Relaxed structures from a DFT study of Ir on Cd's site in CdTe (F-43m)

They can include metastable forms and reference structures, such as a clean host or a free molecule. Learned potentials proposed many of the starting structures, and made any amorphous part.

A periodic cell (Cd26IrTe27, charge +1), relaxed in r2SCAN+rVV10 with forces of up to 0.10 eV/Å left:
54
Lattice="9.7754 0 -9.7754 0 9.7754 -9.7754 9.7754 9.7754 0" pbc="T T T"
Te 18.129 18.168 -18.133
Te 11.424 11.138 -17.892
Te 14.684 14.703 -17.948
Cd 9.806 6.628 -16.332
Cd 9.816 12.985 -16.269
Cd 16.319 13.092 -16.311
Cd 13.045 16.305 -16.285
Te 14.667 11.498 -14.658
Te 17.952 14.702 -14.677
Te 14.666 17.959 -14.663
Te 11.433 8.118 -14.607
Te 8.169 11.384 -14.631
Te 11.388 14.704 -14.638
Cd 6.511 6.528 -13.038
Cd 9.793 9.759 -12.991
Cd 6.528 13.052 -13.017
Cd 13.018 13.092 -13.001
Te 11.366 4.769 -11.369
Te 8.153 8.113 -11.393
Te 14.604 8.108 -11.435
Te 17.903 11.104 -11.435
Te 4.915 11.383 -11.379
Te 11.402 11.417 -11.402
Te 8.153 14.691 -11.399
Te 14.654 14.7 -11.366
Te 11.189 18.169 -11.202
Ir 9.777 0.247 -9.769
Cd 9.774 6.485 -9.775
Cd 16.339 6.625 -9.802
Cd 6.555 9.759 -9.754
Cd 12.995 9.754 -9.795
Cd 16.301 12.96 -9.811
Cd 9.773 13.053 -9.776
Cd 3.213 6.627 -9.745
Cd 3.268 12.977 -9.734
Te 8.182 4.767 -8.181
Te 11.393 8.109 -8.157
Te 14.631 11.38 -8.174
Te 11.393 14.692 -8.155
Te 4.936 8.12 -8.115
Te 8.147 11.418 -8.148
Cd 6.547 6.409 -6.559
Cd 9.756 9.755 -6.556
Cd 6.545 0.071 -6.542
Cd 13.022 13.053 -6.534
Cd 3.374 9.716 -6.394
Te 8.112 8.109 -4.951
Te 4.885 4.846 -4.89
Te 11.38 11.382 -4.923
Cd 6.396 9.696 -3.381
Cd 9.742 12.968 -3.263
Cd 3.234 0.07 -3.234
Cd 3.22 6.409 -3.224
Cd 9.749 6.625 -3.219

A periodic cell (Cd26IrTe27, charge +1, atomic moments summing to 1.4 μB), relaxed in r2SCAN+rVV10:
54
Lattice="9.7754 0 -9.7754 0 9.7754 -9.7754 9.7754 9.7754 0" pbc="T T T"
Te 11.266 11.298 -18.051
Te 18.088 17.979 -18.075
Te 14.664 14.682 -17.918
Cd 13.003 9.812 -16.316
Cd 16.286 13.049 -16.288
Te 11.42 8.147 -14.667
Te 8.178 11.382 -14.662
Te 14.66 11.407 -14.664
Te 11.412 14.682 -14.661
Te 17.912 14.683 -14.667
Te 14.663 17.981 -14.662
Cd 9.788 3.286 -13.037
Cd 6.51 6.56 -13.037
Cd 9.797 9.761 -13.01
Cd 16.321 9.811 -13.011
Cd 6.508 13.006 -13.039
Cd 13.038 13.048 -13.035
Te 11.412 4.891 -11.412
Te 8.153 8.136 -11.396
Te 14.676 8.149 -11.416
Te 4.883 11.38 -11.371
Te 11.413 11.404 -11.411
Te 8.141 14.621 -11.41
Te 14.658 14.683 -11.407
Te 18.052 11.308 -11.285
Te 11.239 17.982 -11.248
Cd 6.521 3.282 -9.765
Cd 13.027 3.278 -9.778
Cd 9.778 6.51 -9.773
Cd 6.538 9.761 -9.753
Cd 13.015 9.759 -9.794
Cd 9.777 13.016 -9.773
Cd 3.246 6.524 -9.729
Te 11.399 8.135 -8.152
Te 14.669 11.376 -8.179
Te 8.139 4.891 -8.139
Te 4.877 8.15 -8.132
Te 8.136 11.406 -8.137
Te 11.412 14.618 -8.138
Cd 6.575 0.039 -6.565
Cd 9.77 3.282 -6.516
Cd 0.048 6.517 -6.518
Cd 6.495 6.524 -6.495
Cd 13.044 6.559 -6.507
Cd 9.755 9.76 -6.538
Cd 13.048 13.001 -6.508
Te 4.887 4.85 -4.888
Te 8.132 8.146 -4.882
Te 11.372 11.378 -4.888
Cd 3.286 6.524 -3.275
Cd 9.734 6.517 -3.253
Cd 3.205 0.04 -3.205
Cd 6.532 6.521 -0.037
Ir 9.767 9.76 -0.006

A periodic cell (Cd26IrTe27, charge +3), relaxed in r2SCAN+rVV10:
54
Lattice="9.7754 0 -9.7754 0 9.7754 -9.7754 9.7754 9.7754 0" pbc="T T T"
Te 11.195 11.229 -18.138
Te 18.045 18.06 -18.05
Te 14.659 14.631 -17.924
Te 11.39 8.159 -14.654
Te 14.664 11.407 -14.662
Te 11.401 14.631 -14.666
Te 17.92 14.634 -14.666
Te 14.66 17.86 -14.667
Te 8.15 11.367 -14.64
Cd 6.537 6.495 -13.013
Cd 9.777 9.77 -12.986
Cd 13.02 13.014 -13.024
Te 11.399 4.912 -11.401
Te 8.14 8.127 -11.413
Te 14.649 8.162 -11.391
Te 4.913 11.367 -11.4
Te 11.401 11.399 -11.405
Te 8.159 14.641 -11.39
Te 14.661 14.633 -11.407
Te 11.281 18.061 -11.277
Te 18.126 11.244 -11.196
Cd 9.775 6.562 -9.776
Cd 6.568 9.771 -9.775
Cd 12.982 9.77 -9.777
Cd 9.774 13.001 -9.776
Ir 9.772 19.46 -9.779
Cd 6.487 3.281 -9.677
Cd 3.285 6.497 -9.71
Te 8.149 4.911 -8.153
Te 4.902 8.158 -8.162
Te 14.634 11.367 -8.155
Te 11.387 14.64 -8.164
Te 11.406 8.128 -8.142
Te 8.146 11.4 -8.148
Cd 9.771 9.77 -6.564
Cd 6.47 0.052 -6.472
Cd 3.264 3.274 -6.511
Cd 9.676 3.279 -6.491
Cd 0.063 6.497 -6.493
Cd 6.497 6.534 -6.488
Cd 13.01 6.494 -6.54
Cd 3.266 9.726 -6.512
Cd 6.528 13.014 -6.528
Te 4.886 4.875 -4.89
Te 8.158 8.163 -4.895
Te 11.396 11.368 -4.915
Cd 3.306 0.053 -3.306
Cd 0.099 3.284 -3.288
Cd 6.511 3.274 -3.265
Cd 3.286 6.534 -3.282
Cd 9.713 6.496 -3.283
Cd 6.519 9.736 -3.252
Cd 3.286 3.279 -0.1
Cd 6.49 6.496 -0.064

A periodic cell (Cd26IrTe27, charge -1, atomic moments summing to 1.5 μB), relaxed in r2SCAN+rVV10:
54
Lattice="9.7754 0 -9.7754 0 9.7754 -9.7754 9.7754 9.7754 0" pbc="T T T"
Cd 13.01 12.972 -19.48
Cd 16.364 16.383 -19.502
Te 18.086 18.107 -18.098
Te 11.394 11.25 -17.926
Te 14.671 14.684 -17.944
Cd 19.498 16.389 -16.367
Cd 13.071 9.779 -16.255
Cd 9.844 12.974 -16.31
Cd 16.295 13.085 -16.29
Cd 13.046 16.301 -16.283
Cd 16.357 19.519 -16.349
Te 11.416 8.11 -14.658
Te 8.15 11.391 -14.661
Te 14.663 11.443 -14.663
Te 11.388 14.684 -14.656
Te 17.948 14.682 -14.666
Te 14.668 17.942 -14.659
Cd 13.005 6.466 -13.007
Cd 9.795 9.771 -13.04
Cd 6.533 13.039 -13.016
Cd 19.484 12.959 -13
Cd 13.038 13.084 -13.028
Cd 16.289 16.294 -13.034
Cd 9.828 16.383 -12.965
Cd 12.971 19.518 -12.976
Te 11.384 4.806 -11.387
Te 8.152 8.138 -11.396
Te 14.651 8.108 -11.42
Te 17.938 11.221 -11.39
Te 4.881 11.392 -11.405
Te 11.411 11.406 -11.407
Te 8.149 14.683 -11.403
Te 14.66 14.681 -11.372
Te 11.23 18.105 -11.241
Ir 9.786 0.214 -9.768
Cd 9.777 6.491 -9.772
Cd 6.502 9.774 -9.762
Cd 13.05 9.77 -9.787
Cd 9.774 13.05 -9.775
Cd 16.329 12.956 -9.841
Cd 12.958 16.386 -9.825
Te 8.162 4.806 -8.164
Te 11.399 8.137 -8.151
Te 11.397 14.683 -8.151
Te 4.892 8.111 -8.135
Te 8.137 11.406 -8.143
Te 14.664 11.392 -8.145
Cd 6.541 6.468 -6.546
Cd 9.757 9.769 -6.506
Cd 13.018 13.044 -6.531
Te 4.887 4.861 -4.888
Te 8.129 8.107 -4.899
Te 11.4 11.39 -4.892
Cd 6.48 9.775 -3.296

A periodic cell (Cd26IrTe27, charge -3), relaxed in r2SCAN+rVV10:
54
Lattice="9.7754 0 -9.7754 0 9.7754 -9.7754 9.7754 9.7754 0" pbc="T T T"
Cd 12.913 12.921 -19.411
Cd 16.335 16.35 -19.443
Te 11.166 11.172 -18.129
Te 17.987 18.035 -17.993
Te 14.635 14.627 -17.943
Cd 12.936 9.934 -16.386
Cd 9.891 12.936 -16.392
Cd 16.262 13.063 -16.258
Cd 13.033 16.254 -16.294
Cd 19.445 16.354 -16.339
Cd 16.303 19.48 -16.304
Te 11.4 8.15 -14.704
Te 8.123 11.416 -14.68
Te 14.662 11.369 -14.664
Te 11.381 14.634 -14.684
Te 17.941 14.632 -14.636
Te 14.641 17.866 -14.642
Cd 9.773 9.787 -13.07
Cd 13.064 13.057 -13.068
Cd 13.005 6.561 -13.005
Cd 6.527 13.058 -13.005
Cd 16.301 16.262 -13.03
Cd 9.898 16.356 -12.974
Cd 12.975 19.468 -12.967
Cd 16.382 9.929 -12.934
Cd 19.412 12.92 -12.914
Te 11.409 4.835 -11.414
Te 8.151 8.142 -11.393
Te 14.699 8.149 -11.4
Te 4.856 11.413 -11.408
Te 11.405 11.408 -11.406
Te 14.679 14.639 -11.391
Te 8.148 14.711 -11.397
Te 11.273 18.055 -11.271
Te 18.121 11.175 -11.168
Cd 16.385 12.941 -9.889
Cd 12.981 16.358 -9.889
Cd 9.775 6.458 -9.771
Cd 6.477 9.788 -9.767
Cd 13.069 9.786 -9.768
Cd 9.774 13.082 -9.769
Ir 9.737 19.377 -9.739
Te 8.124 4.849 -8.128
Te 11.394 8.137 -8.147
Te 4.838 8.15 -8.145
Te 8.144 11.405 -8.137
Te 14.675 11.418 -8.124
Te 11.402 14.71 -8.146
Cd 3.237 3.286 -6.514
Cd 6.535 6.575 -6.527
Cd 9.776 9.784 -6.467
Te 4.886 4.915 -4.879
Te 8.149 8.15 -4.831
Te 11.411 11.413 -4.85

A periodic cell (Cd26IrTe27, charge -2, atomic moments summing to 0.8 μB), relaxed in r2SCAN+rVV10:
54
Lattice="9.7754 0 -9.7754 0 9.7754 -9.7754 9.7754 9.7754 0" pbc="T T T"
Cd 12.961 12.981 -19.456
Cd 16.335 16.31 -19.469
Te 18.09 17.964 -18.082
Te 11.281 11.254 -18.046
Te 14.641 14.649 -17.913
Cd 9.862 12.978 -16.358
Cd 16.395 19.45 -16.387
Cd 12.969 9.862 -16.341
Cd 16.262 13.043 -16.263
Cd 13.045 16.295 -16.264
Cd 19.477 16.307 -16.326
Te 11.394 8.128 -14.691
Te 8.141 11.39 -14.699
Te 14.653 11.373 -14.659
Te 11.393 14.653 -14.662
Te 17.903 14.654 -14.642
Te 14.649 17.963 -14.65
Cd 9.778 9.779 -13.058
Cd 13.055 13.046 -13.052
Cd 13.017 6.552 -13.009
Cd 16.342 9.858 -12.978
Cd 6.509 13.013 -13.037
Cd 19.464 12.991 -12.969
Cd 9.856 16.332 -12.952
Cd 16.267 16.303 -13.036
Cd 12.912 19.467 -12.913
Te 11.406 4.856 -11.405
Te 8.143 8.144 -11.394
Te 14.698 8.129 -11.392
Te 4.846 11.395 -11.402
Te 11.405 11.398 -11.405
Te 8.127 14.649 -11.413
Te 14.659 14.659 -11.391
Te 18.043 11.263 -11.302
Te 11.183 18.049 -11.192
Cd 16.361 12.979 -9.86
Cd 9.774 6.487 -9.768
Cd 6.479 9.781 -9.759
Cd 13.062 9.778 -9.775
Cd 9.772 13.061 -9.766
Cd 12.949 16.342 -9.848
Ir 9.711 0.054 -9.726
Te 8.135 4.854 -8.137
Te 4.842 8.128 -8.146
Te 11.399 8.141 -8.141
Te 8.136 11.397 -8.133
Te 14.703 11.387 -8.142
Te 11.418 14.648 -8.123
Cd 3.273 3.236 -6.504
Cd 6.526 6.551 -6.523
Cd 9.766 9.776 -6.474
Te 4.884 4.893 -4.88
Te 8.15 8.124 -4.842
Te 11.402 11.397 -4.85

A periodic cell (Cd26IrTe27, atomic moments summing to 0.7 μB), relaxed in r2SCAN+rVV10 with forces of up to 0.12 eV/Å left:
54
Lattice="9.7754 0 -9.7754 0 9.7754 -9.7754 9.7754 9.7754 0" pbc="T T T"
Cd 13.024 13.011 -19.479
Te 18.151 18.043 -18.146
Te 11.38 11.249 -17.926
Te 14.672 14.707 -17.918
Cd 6.617 9.778 -16.377
Cd 9.783 6.575 -16.33
Cd 9.835 13.014 -16.281
Cd 16.288 13.072 -16.287
Cd 13.048 16.332 -16.259
Cd 13.065 9.777 -16.237
Te 8.179 11.373 -14.66
Te 14.656 11.447 -14.652
Te 17.916 14.705 -14.669
Te 14.66 18.007 -14.652
Te 11.428 8.108 -14.639
Te 11.398 14.705 -14.631
Cd 6.486 6.551 -13.032
Cd 9.8 9.75 -13.01
Cd 6.515 12.997 -13.033
Cd 19.488 13.002 -13.032
Cd 13.031 13.075 -13.012
Te 11.385 4.8 -11.392
Te 8.154 8.122 -11.385
Te 14.646 8.107 -11.43
Te 17.956 11.215 -11.391
Te 4.88 11.381 -11.365
Te 11.405 11.406 -11.401
Te 8.128 14.641 -11.414
Te 14.644 14.702 -11.369
Te 11.156 18.064 -11.19
Ir 9.781 0.181 -9.759
Cd 9.776 6.469 -9.773
Cd 3.186 6.595 -9.752
Cd 16.341 6.575 -9.778
Cd 13.018 9.745 -9.799
Cd 16.317 12.986 -9.833
Cd 9.772 13.052 -9.772
Cd 6.531 9.758 -9.746
Te 8.157 4.804 -8.157
Te 11.39 8.117 -8.155
Te 14.671 11.363 -8.18
Te 4.894 8.123 -8.118
Te 8.135 11.415 -8.137
Te 11.411 14.641 -8.128
Cd 6.526 6.456 -6.537
Cd 9.749 9.754 -6.534
Cd 13.046 12.996 -6.523
Te 4.887 4.836 -4.889
Te 8.113 8.113 -4.912
Te 11.37 11.379 -4.894
Cd 6.474 9.768 -3.3
Cd 3.163 0.027 -3.165
Cd 3.244 6.446 -3.238
Cd 9.751 6.581 -3.207

A periodic cell (Cd26IrTe27, atomic moments summing to 2.2 μB), relaxed in r2SCAN+rVV10:
54
Lattice="9.7754 0 -9.7754 0 9.7754 -9.7754 9.7754 9.7754 0" pbc="T T T"
Cd 13.002 13.004 -19.543
Te 11.283 11.283 -18.047
Te 18.005 18.001 -18.005
Te 14.649 14.656 -17.933
Cd 9.768 6.55 -16.301
Cd 13.002 9.814 -16.325
Cd 9.787 13.003 -16.325
Cd 16.282 13.063 -16.28
Te 11.413 8.148 -14.668
Te 8.156 11.397 -14.655
Te 14.661 11.4 -14.665
Te 11.395 14.655 -14.677
Te 17.931 14.658 -14.65
Te 14.664 17.927 -14.661
Cd 6.522 6.532 -13.028
Cd 9.792 9.778 -13.023
Cd 16.322 9.814 -13.001
Cd 6.532 13.047 -13.021
Cd 19.544 13.006 -13.001
Cd 13.046 13.062 -13.044
Te 11.408 4.878 -11.41
Te 8.153 8.144 -11.397
Te 14.666 8.146 -11.413
Te 4.897 11.398 -11.397
Te 11.413 11.415 -11.412
Te 8.153 14.673 -11.398
Te 14.676 14.658 -11.394
Te 18.037 11.287 -11.285
Te 11.322 18.002 -11.32
Cd 6.548 3.231 -9.777
Cd 3.249 6.548 -9.78
Cd 9.777 6.508 -9.773
Cd 16.304 6.548 -9.765
Cd 6.526 9.779 -9.76
Cd 13.027 9.776 -9.786
Cd 9.777 13.039 -9.774
Ir 9.771 19.493 -9.779
Te 14.653 11.396 -8.153
Te 11.397 14.672 -8.152
Te 8.142 4.878 -8.14
Te 4.885 8.147 -8.137
Te 11.399 8.141 -8.15
Te 8.138 11.416 -8.137
Cd 6.538 0.019 -6.532
Cd 6.509 6.521 -6.503
Cd 13.036 6.529 -6.515
Cd 9.762 9.776 -6.524
Cd 13.02 13.044 -6.526
Te 4.885 4.865 -4.888
Te 8.138 8.147 -4.881
Te 11.394 11.395 -4.895
Cd 3.268 6.521 -3.266
Cd 3.241 0.02 -3.237
Cd 9.789 6.549 -3.247

A periodic cell (Cd26IrTe27, charge +2, atomic moments summing to 0.7 μB), relaxed in r2SCAN+rVV10 with forces of up to 0.14 eV/Å left:
54
Lattice="9.7754 0 -9.7754 0 9.7754 -9.7754 9.7754 9.7754 0" pbc="T T T"
Te 18.068 18.116 -18.073
Te 11.303 11.181 -18.018
Te 14.675 14.688 -17.927
Cd 9.823 6.582 -16.292
Cd 9.77 13.02 -16.251
Te 14.664 11.465 -14.661
Te 17.933 14.685 -14.67
Te 14.666 17.941 -14.661
Te 11.422 8.145 -14.619
Te 8.173 11.385 -14.616
Te 11.406 14.69 -14.648
Cd 6.52 6.536 -13.029
Cd 9.79 9.76 -12.974
Cd 6.534 13.068 -13.012
Cd 13.021 13.068 -13.009
Te 11.384 4.813 -11.384
Te 8.158 8.111 -11.39
Te 14.619 8.138 -11.425
Te 4.93 11.382 -11.375
Te 11.403 11.421 -11.401
Te 8.165 14.694 -11.387
Te 14.66 14.683 -11.388
Te 18.019 11.162 -11.314
Te 11.252 18.116 -11.26
Ir 9.776 0.035 -9.776
Cd 9.774 6.485 -9.774
Cd 16.298 6.582 -9.818
Cd 6.572 9.759 -9.758
Cd 12.978 9.752 -9.793
Cd 3.291 13.014 -9.78
Cd 9.772 13.036 -9.777
Cd 16.274 12.999 -9.761
Cd 3.254 6.582 -9.727
Te 8.166 4.812 -8.164
Te 11.39 8.108 -8.159
Te 14.617 11.376 -8.177
Te 11.381 14.691 -8.168
Te 4.926 8.145 -8.127
Te 8.146 11.422 -8.147
Cd 9.756 9.754 -6.572
Cd 6.504 0.106 -6.498
Cd 6.526 6.445 -6.53
Cd 13.036 6.541 -6.518
Cd 3.32 9.733 -6.45
Cd 6.537 13.068 -6.531
Cd 13.016 13.064 -6.539
Te 4.884 4.846 -4.891
Te 8.124 8.137 -4.933
Te 11.376 11.378 -4.938
Cd 3.275 0.105 -3.275
Cd 9.735 6.581 -3.257
Cd 6.452 9.721 -3.325
Cd 9.792 13.006 -3.286
Cd 3.246 6.444 -3.246

A periodic cell (Cd63IrTe64, charge +1), relaxed in r2SCAN+rVV10:
128
Lattice="-13.0339 0 13.0339 0 13.0339 13.0339 -13.0339 13.0339 0" pbc="T T T"
Cd -3.214 0.073 3.215
Cd -3.229 6.444 3.227
Cd -9.786 6.539 3.248
Cd -12.997 9.913 3.193
Cd -12.998 16.225 3.247
Cd -6.477 9.721 3.265
Cd -9.633 12.968 3.406
Te -4.884 4.867 4.882
Te -8.143 8.132 4.893
Te -11.377 11.396 4.947
Te -14.637 14.659 4.915
Cd -6.518 0.008 6.517
Cd -6.521 6.489 6.514
Cd -3.271 9.718 6.472
Cd -16.284 9.799 6.508
Cd -6.518 13.012 6.517
Cd -16.289 16.304 6.534
Cd -9.768 9.721 6.56
Cd -13.016 13.03 6.56
Cd -9.777 16.329 6.551
Te -4.898 8.128 8.138
Te -8.155 4.867 8.151
Te -11.414 8.104 8.178
Te -14.659 11.402 8.164
Te -8.152 11.397 8.151
Te -17.917 14.662 8.156
Te -11.398 14.684 8.163
Te -14.655 17.94 8.154
Cd -3.404 12.961 9.628
Cd -9.822 0.074 9.818
Cd -9.809 6.443 9.807
Cd -3.253 6.538 9.784
Cd -6.562 9.718 9.766
Cd -19.564 9.797 9.786
Cd -13.031 9.766 9.788
Cd -16.283 13.041 9.788
Cd -9.78 13.031 9.779
Cd -19.541 16.303 9.784
Cd -13.034 16.31 9.79
Cd -6.545 16.326 9.781
Te -11.439 4.795 11.439
Te -14.659 8.129 11.41
Te -8.18 8.103 11.413
Te -17.909 11.402 11.411
Te -11.407 11.405 11.409
Te -4.945 11.394 11.374
Te -21.159 14.657 11.433
Te -14.66 14.675 11.411
Te -8.163 14.681 11.398
Te -17.917 17.94 11.415
Te -11.407 17.952 11.407
Te -14.656 21.224 11.412
Ir -13.035 0.311 13.035
Cd -13.035 6.498 13.035
Cd -16.282 9.767 13.037
Cd -9.787 9.766 13.031
Cd -3.19 9.912 12.996
Cd -13.036 13.037 13.035
Cd -6.559 13.027 13.012
Cd -3.235 16.214 12.997
Cd -16.281 16.31 13.036
Cd -9.79 16.308 13.033
Cd -13.036 19.576 13.034
Cd -22.88 9.915 13.072
Cd -19.512 13.03 13.054
Cd -22.83 16.22 13.074
Cd -19.529 19.578 13.055
Te -14.435 24.724 14.436
Te -14.63 4.795 14.631
Te -4.912 14.655 14.634
Te -17.862 21.273 14.628
Te -17.891 8.105 14.655
Te -11.409 8.128 14.659
Te -21.126 11.398 14.694
Te -14.661 11.402 14.662
Te -8.161 11.4 14.658
Te -24.405 14.401 14.703
Te -17.907 14.683 14.671
Te -11.41 14.674 14.659
Te -21.195 17.913 14.661
Te -8.154 17.939 14.653
Te -14.663 17.952 14.662
Te -11.415 21.224 14.655
Cd -13.037 9.765 16.282
Cd -6.504 9.8 16.284
Cd -16.29 13.031 16.288
Cd -9.787 13.039 16.281
Cd -19.521 16.328 16.291
Cd -13.038 16.309 16.279
Cd -6.531 16.301 16.283
Cd -22.8 19.564 16.302
Cd -16.275 19.612 16.274
Te -14.656 8.103 17.89
Te -17.919 11.397 17.916
Te -11.41 11.4 17.907
Te -14.672 14.682 17.905
Te -8.153 14.661 17.913
Te -24.44 17.916 17.91
Te -11.417 17.941 17.913
Te -17.907 17.988 17.907
Te -21.178 21.216 17.923
Te -14.63 21.273 17.863
Te -17.877 24.477 17.879
Te -21.136 14.728 17.967
Cd -13.056 13.028 19.508
Cd -16.29 16.326 19.52
Cd -9.783 16.304 19.532
Cd -13.056 19.578 19.528
Cd -9.784 9.8 19.564
Cd -26.049 19.579 19.575
Cd -19.552 19.585 19.552
Te -14.694 11.393 21.119
Te -17.966 14.726 21.136
Te -11.432 14.657 21.151
Te -14.66 17.912 21.194
Te -21.193 17.988 21.2
Te -17.923 21.213 21.181
Te -24.474 21.273 21.24
Te -21.224 24.477 21.225
Cd -13.068 16.22 22.825
Cd -22.828 19.613 22.829
Cd -16.3 19.56 22.802
Cd -13.074 9.912 22.875
Te -14.697 14.396 24.396
Te -17.903 17.91 24.444
Te -21.241 21.272 24.478
Te -24.672 24.727 24.666
Cd -19.572 19.575 26.048

A periodic cell (Cd63IrTe64, charge -1, atomic moments summing to 1.5 μB), relaxed in r2SCAN+rVV10:
128
Lattice="-13.0339 0 13.0339 0 13.0339 13.0339 -13.0339 13.0339 0" pbc="T T T"
Cd -3.233 6.463 3.229
Cd -6.512 9.754 3.249
Cd -9.725 13.016 3.311
Te -4.886 4.875 4.885
Te -8.148 8.134 4.886
Te -11.401 11.379 4.896
Te -14.664 14.654 4.881
Cd -6.52 6.503 6.514
Cd -3.254 9.75 6.505
Cd -9.785 9.753 6.523
Cd -13.028 13.028 6.502
Cd -6.518 13.021 6.517
Cd -16.281 16.283 6.514
Te -8.15 4.875 8.147
Te -4.89 8.13 8.144
Te -14.659 11.399 8.147
Te -8.149 11.388 8.147
Te -17.922 14.66 8.149
Te -11.405 14.659 8.147
Te -14.66 17.924 8.149
Te -11.407 8.118 8.159
Cd -3.311 13.013 9.723
Cd -9.806 6.462 9.802
Cd -6.528 9.75 9.78
Cd -13.037 9.761 9.776
Cd -16.294 13.026 9.775
Cd -9.773 13.028 9.772
Cd -19.557 16.284 9.788
Cd -13.03 16.295 9.777
Cd -16.278 19.563 9.792
Te -11.423 4.813 11.42
Te -14.66 8.126 11.409
Te -8.162 8.116 11.404
Te -17.924 11.4 11.411
Te -11.405 11.395 11.403
Te -4.899 11.376 11.397
Te -21.191 14.655 11.403
Te -14.664 14.66 11.405
Te -8.148 14.659 11.404
Te -17.922 17.925 11.409
Te -11.408 17.933 11.407
Te -14.664 21.212 11.404
Ir -13.029 0.275 13.037
Cd -13.036 6.471 13.034
Cd -16.294 9.762 13.031
Cd -9.776 9.761 13.036
Cd -19.57 13.03 13.038
Cd -13.035 13.027 13.033
Cd -6.501 13.027 13.026
Cd -16.292 16.296 13.038
Cd -9.778 16.296 13.028
Cd -13.036 19.587 13.032
Cd -22.846 16.214 13.098
Cd -19.538 19.563 13.053
Cd -16.201 22.915 13.082
Te -14.473 24.651 14.467
Te -14.648 4.812 14.647
Te -17.888 21.222 14.641
Te -17.91 8.118 14.661
Te -11.411 8.126 14.658
Te -21.173 11.381 14.667
Te -14.665 11.395 14.663
Te -8.148 11.399 14.657
Te -24.43 14.506 14.673
Te -17.924 14.661 14.662
Te -11.408 14.661 14.661
Te -4.881 14.651 14.664
Te -21.186 17.916 14.659
Te -14.661 17.933 14.659
Te -8.151 17.925 14.659
Te -11.409 21.212 14.66
Cd -13.088 22.917 16.198
Cd -16.209 26.021 16.211
Cd -13.033 9.761 16.292
Cd -16.298 13.029 16.293
Cd -9.777 13.026 16.291
Cd -26.006 16.214 16.259
Cd -19.543 16.307 16.293
Cd -13.041 16.296 16.289
Cd -6.514 16.284 16.279
Cd -22.803 19.546 16.299
Cd -16.286 19.582 16.284
Cd -9.795 19.566 16.274
Cd -19.535 22.814 16.29
Te -14.663 8.116 17.907
Te -17.922 11.388 17.918
Te -11.412 11.399 17.92
Te -21.155 14.688 17.947
Te -14.667 14.66 17.918
Te -8.15 14.659 17.918
Te -24.443 17.916 17.917
Te -17.914 17.946 17.914
Te -11.411 17.925 17.917
Te -21.18 21.193 17.921
Te -14.642 21.221 17.887
Te -17.895 24.46 17.895
Cd -16.292 16.305 19.543
Cd -13.054 19.56 19.537
Cd -16.292 22.813 19.535
Cd -19.552 26.058 19.55
Cd -13.045 13.026 19.564
Cd -22.81 16.306 19.56
Cd -9.79 16.284 19.552
Cd -26.051 19.561 19.566
Cd -19.551 19.562 19.551
Cd -22.811 22.814 19.566
Te -14.671 11.376 21.168
Te -17.947 14.686 21.155
Te -11.407 14.652 21.183
Te -21.188 17.945 21.188
Te -14.656 17.911 21.186
Te -24.461 21.222 21.213
Te -17.921 21.192 21.181
Te -21.208 24.461 21.206
Cd -13.096 16.207 22.847
Cd -19.558 16.305 22.81
Cd -16.299 19.542 22.803
Cd -22.817 19.582 22.816
Cd -19.568 22.814 22.81
Cd -26.019 22.915 22.899
Cd -22.894 26.022 22.889
Te -14.669 14.494 24.432
Te -17.914 17.91 24.447
Te -21.215 21.221 24.461
Te -24.634 24.65 24.628
Cd -16.253 16.206 26.006
Cd -19.565 19.559 26.048
Cd -22.903 22.916 26.016
